At the PET-MAD-S 1.6 (machine-learned potential) level, tetragonal Al2Zn in I4/mcm (at a pressure of 9 GPa) shows a mean atomic volume of 14.5 A^3/atom.
When Ti (Im-3m) is measured, the volume is 17.68 Å³/atom (298 K, diffraction). According to optB88-vdW, body-centered cubic titanium (remark: doubtful) has a mean atomic volume of 16.9 A^3/atom.
According to GFN1-xTB (tight binding), AlB4N5 in R3m has a mean atomic volume of 6.9 A^3/atom.
At the MACE-MPA-0+D3(BJ) (machine-learned potential) level, Pb2HfZrO6 in P4/mmm (at 2 GPa) shows a mean atomic volume of 14.2 A^3/atom.